First-principles data

At the PBEsol level, InO$_{4}$W in No. 164 shows a volume of 18 Å³/atom.
According to Stillinger-Weber (force field), Hg$_{4}$Se$_{2}$Te$_{3}$Zn in No. 8 has a volume of 30 Å³/atom.
At the PBEsol level, AsIr$_{2}$S$_{2}$Sb in No. 4 shows a volume of 17 Å³/atom.
At the HSE06 level, Ca3Ag6SnSi5 in Fmm2 shows a volume of 20 Å³/atom.
According to r2SCAN, Al$_{8}$FeOs$_{2}$Ru in No. 6 has a volume of 14 Å³/atom.
According to PBEsol, C$_{2}$Fe$_{7}$In in No. 225 has a volume of 11 Å³/atom.
At the PET-MAD-S 1.6 (machine-learned potential) level, InN$_{2}$Sc$_{3}$Zn$_{2}$ in No. 38 shows a volume of 16 Å³/atom.
According to r2SCAN, ScAu3 in Pmmn has a volume of 18 Å³/atom.
At the r2SCAN level, Ca$_{2}$Hf$_{3}$Ir$_{4}$Zr in No. 21 shows a volume of 22 Å³/atom.
According to HSE06, Ba2SrS3 in P-3m1 has a volume of 31 Å³/atom.
At the LDA level, chalcopyrite zinc silicon phosphide in No. 122 shows a volume of 19 Å³/atom.
At the PBEsol level, Cd$_{2}$MgS$_{2}$Te in No. 156 shows a volume of 27 Å³/atom.
At the r2SCAN+D3(BJ) level, mercury sulfide in No. 5 shows a volume of 24 Å³/atom. When HgS (F-43m) is measured, the volume is 25.05 Å³/atom (diffraction).
At the PET-OMat-S (machine-learned potential) level, AlPt$_{5}$Zn$_{2}$ in No. 55 shows a volume of 15 Å³/atom.
At the SCAN+rVV10 level, AlGaSe$_{2}$ in No. 8 (remark: doubtful: the cell isn't fully relaxed) shows a volume of 25 Å³/atom.
According to TPSS, AlBCu$_{2}$S$_{4}$ in No. 5 has a volume of 16 Å³/atom.